| Formula | Symmetry | System | Theory | Remark | Result | measured |
|---|---|---|---|---|---|---|
| KNaTeBr6 | P312 | - | hybrid DFT (HSE06) | - | calculated largest energy gap near the Fermi level 3.286 eV; calculated electronic gap between occupied and empty levels 3.286 eV | - |
| MgCd4Zn3S8 | Pm | neutral S vacancy (site 5 of 8), 32-atom cell | DFT (r2SCAN) | - | calculated largest energy gap near the Fermi level 1.858 eV; calculated electronic gap between occupied and empty levels 1.858 eV | - |
| BaAgSbSe3 | P21/m | Pb substituting for Sb, 1 in 4 | hybrid DFT (HSE06) | - | calculated largest energy gap near the Fermi level 1.429 eV; calculated electronic gap between occupied and empty levels 0.000 eV | - |
| Cs<sub>2</sub>AgF<sub>5</sub> | P4/mmm | - | DFT (LDA) | doubtful: the cells may be in different spin or electronic states, so their differences needn't come from the stated change | calculated largest energy gap near the Fermi level 3.303 eV; calculated electronic gap between occupied and empty levels 0.000 eV | - |
| ilmenite-type magnesium metagermanate | R-3 | O-site S (S<sub>O</sub>), doped with 16.7% sulfur | rev-vdW-DF2 | - | calculated largest energy gap near the Fermi level 3.065 eV; calculated electronic gap between occupied and empty levels 3.065 eV | undoped MgGeO3 (Pbca): optical gap 5.68 eV (polycrystal, 295 K, diffuse reflectance) |
| ordered Sc<sub>0.375</sub>In<sub>0.25</sub>Al<sub>0.375</sub>N | R3m | In-site Cd (Cd<sub>In</sub>) (site 2 of 2), doped with 25% cadmium | HISS | doubtful: the moment doesn't fit the electron count, so bands are partly filled on this k-mesh | calculated largest energy gap near the Fermi level 0.684 eV; calculated electronic gap between occupied and empty levels 0.000 eV; net μ<sub>spin</sub> per cell 0.750 Bohr magnetons; max. atomic spin moment m<sub>s</sub> 0.695 Bohr magnetons | - |
| In<sub>2</sub>Ga<sub>5</sub>P<sub>2</sub>As<sub>5</sub> | Imm2 | - | DD-r2SCANH | - | calculated largest energy gap near the Fermi level 1.238 eV; calculated electronic gap between occupied and empty levels 1.238 eV | - |
| ScAgV<sub>2</sub>O<sub>7</sub> | C2 | neutral O vacancy (Vac<sub>O</sub>) (site 1 of 4), 33-atom host supercell | DD-PBE0 | - | calculated largest energy gap near the Fermi level 3.522 eV; calculated electronic gap between occupied and empty levels 3.522 eV | - |
| HfV2O7 | Pa-3 | Re substituting for V, 1 in 8 | DFT (r2SCAN) | - | calculated largest energy gap near the Fermi level 2.482 eV; calculated electronic gap between occupied and empty levels 0.136 eV | - |
| YCd<sub>2</sub>SbO<sub>6</sub> | R3 | Sb-site Mo (Mo<sub>Sb</sub>), sublattice concentration 1/4 | DFT (PBEsol) | - | calculated largest energy gap near the Fermi level 1.986 eV; calculated electronic gap between occupied and empty levels 0.000 eV | - |
| ordered BiOBr<sub>0.5</sub>I<sub>0.5</sub> | - | sheet | r2SCAN+D4 | - | calculated largest energy gap near the Fermi level 1.895 eV; calculated electronic gap between occupied and empty levels 1.895 eV | - |
| HNiOF | R3m | Ni-site Bi (Bi<sub>Ni</sub>), sublattice concentration 1/7 | DFT (PBEsol) | - | calculated largest energy gap near the Fermi level 1.062 eV; calculated electronic gap between occupied and empty levels 0.000 eV | - |
| strontium iodide | R-3m | I-site Br (Br<sub>I</sub>) (site 2 of 2), sublattice concentration 1/16 | DD-PBE0 | - | calculated largest energy gap near the Fermi level 5.955 eV; calculated electronic gap between occupied and empty levels 5.955 eV | - |
| magnesium orthovanadate | Cmce | Mg-site Fe (Fe<sub>Mg</sub>) (site 2 of 2), sublattice concentration 1/6 | DD-RSH-CAM | doubtful | calculated largest energy gap near the Fermi level 4.123 eV | undoped Mg3V2O8 (Cmce): optical gap 3.85 eV (fundamental absorption boundary, optical absorption) |
| ScInGa2O6 | Cm | - | DFT (r2SCAN) | - | calculated largest energy gap near the Fermi level 2.736 eV; calculated electronic gap between occupied and empty levels 2.736 eV | - |
| Ba2Lu2O5 | P4/mmm | Sc substituting for Lu, 1 in 8 | hybrid DFT (HSE06) | - | calculated largest energy gap near the Fermi level 3.602 eV; calculated electronic gap between occupied and empty levels 3.602 eV | - |
| K<sub>2</sub>BaThS<sub>4</sub> | P2/m | S-site Sb (Sb<sub>S</sub>) (next to 2 Ba, 3 K and 1 Th), sublattice concentration 1/16 | DFT (r2SCAN) | - | calculated largest energy gap near the Fermi level 0.953 eV; calculated electronic gap between occupied and empty levels 0.528 eV | - |
| ordered In<sub>0.4</sub>Al<sub>0.6</sub>P | C2 | In-site Cd (Cd<sub>In</sub>), sublattice concentration 1/6 | hybrid DFT (HSE06) | - | calculated largest energy gap near the Fermi level 2.293 eV; calculated electronic gap between occupied and empty levels 0.000 eV | - |
| chalcopyrite copper indium telluride | - | - | evGW@r2SCAN | - | calculated largest energy gap near the Fermi level 0.528 eV; calculated electronic gap between occupied and empty levels 0.528 eV | band gap 0.95 eV |
| GaAlS<sub>3</sub> | R32 | neutral native Al interstitial (Al<sub>i</sub>), 70-atom host supercell | optB88-vdW | - | calculated largest energy gap near the Fermi level 1.164 eV; calculated electronic gap between occupied and empty levels 0.000 eV | - |
| WO3 | P4/nmm | Fe substituting for W, 12.5% Fe | hybrid DFT (HSE06) | doubtful: the moment doesn't fit the electron count, so bands are partly filled on this k-mesh | calculated largest energy gap near the Fermi level 1.137 eV; calculated electronic gap between occupied and empty levels 0.000 eV; net μ<sub>spin</sub> per cell 3.5 Bohr magnetons; max. atomic spin moment m<sub>s</sub> 1.986 Bohr magnetons | undoped WO3 (phase not stated): band gap 2.7 eV (indirect, approximate) |
| skutterudite IrP3 | Im-3 | - | hybrid DFT (HSE06) | - | calculated largest energy gap near the Fermi level 0.650 eV; calculated electronic gap between occupied and empty levels 0.650 eV | - |
| CsLi<sub>2</sub>BaBr<sub>5</sub> | P4/mmm | Br-site S (S<sub>Br</sub>) (6-fold site), sublattice concentration 1/20 | hybrid DFT (HSE06) | doubtful: the run may have ended in a false, metastable or unconverged electronic or spin state | calculated largest energy gap near the Fermi level 3.950 eV; calculated electronic gap between occupied and empty levels 0.000 eV | - |
| ordered In<sub>0.25</sub>Ga<sub>0.75</sub>P<sub>0.75</sub>As<sub>0.25</sub> | R3m | - | DD-RSH-CAM | - | calculated largest energy gap near the Fermi level 1.150 eV; calculated electronic gap between occupied and empty levels 1.150 eV | - |
| Ag<sub>2</sub>SnTiS<sub>4</sub> | Pmn2<sub>1</sub> | Sn-site Bi (Bi<sub>Sn</sub>), sublattice concentration 1/4 | DFT (r2SCAN) | - | calculated largest energy gap near the Fermi level 0.821 eV; calculated electronic gap between occupied and empty levels 0.000 eV | - |
| Cs<sub>2</sub>NaIrCl<sub>6</sub> | P-3m1 | Cl-site Se (Se<sub>Cl</sub>), sublattice concentration 1/18 | hybrid DFT (HSE06) | - | calculated largest energy gap near the Fermi level 1.635 eV; calculated electronic gap between occupied and empty levels 1.387 eV; net μ<sub>spin</sub> per cell 1 Bohr magnetons; max. atomic spin moment m<sub>s</sub> 0.440 Bohr magnetons | - |
| H<sub>4</sub>CoO<sub>2</sub>Br<sub>2</sub> | C2/m | neutral Kr at an interstitial site (Kr<sub>i</sub>), 27-atom host supercell | SOGGA11-X | doubtful | calculated largest energy gap near the Fermi level 6.301 eV | - |
| RuLaBa₂O₆ | P1̄ | arsenic at the oxygen position (As_O) (site 3 of 3), 1 in 18 | hybrid DFT (HSE06) | not the ground state; doubtful | calculated largest energy gap near the Fermi level 0.615 eV | - |
| TiSn<sub>2</sub>PtS<sub>8</sub> | P-3m1 | - | HSE06+D3(BJ) | - | calculated largest energy gap near the Fermi level 0.957 eV; calculated electronic gap between occupied and empty levels 0.957 eV | - |
| MgAgCl<sub>3</sub> | P-31m | Mg-site Cu (Cu<sub>Mg</sub>), sublattice concentration 1/6 | hybrid DFT (HSE06) | doubtful | calculated largest energy gap near the Fermi level 2.322 eV | - |
| ordered Mg<sub>0.2</sub>Cd<sub>0.2</sub>Hg<sub>0.6</sub>S | R3m | - | DD-PBE0 | - | calculated largest energy gap near the Fermi level 1.011 eV; calculated electronic gap between occupied and empty levels 1.011 eV | - |
| HfSeH<sub>2</sub> | R3m | - | BLYP | - | calculated largest energy gap near the Fermi level 0.796 eV; calculated electronic gap between occupied and empty levels 0.796 eV | - |